Calculated properties

formula & space group & system & functional & mean atomic volume [Å^3/atom] & experiment \\
\hline
Heusler TiNi$_2$Al & - & biaxially strained by +1.6% in the (001) plane & MEAM (force field) & 12.3 & - \\
Co$_6$CAs$_2$ & #162 & pressurized to 10 GPa & DFT (PBEsol) & 10.8 & - \\
Zr$_3$GeO$_8$ & #121 & pressurized to 3 GPa & DFT (PBEsol) & 10.7 & Zr3GeO8 (I-42m) at ambient pressure: volume 10.91 Å³/atom (diffraction) \\
W8Pt & I4/mmm & - & PET-MAD-S 1.6 (machine-learned potential) & 15.9 & - \\
TbSF & P4/nmm & - & DFT (PBEsol) & 16.0 & volume 16.55 Å³/atom (diffraction) \\
Y$_2$Ni$_3$RhB$_4$C$_2$ & #21 & - & MACE-MPA-0 (machine-learned potential) & 11.3 & - \\
niobium diphosphide & #12 & - & WC & 15.8 & - \\
Pt$_2$Te & #194 & - & SevenNet-l3i5 (machine-learned potential) & 20.2 & - \\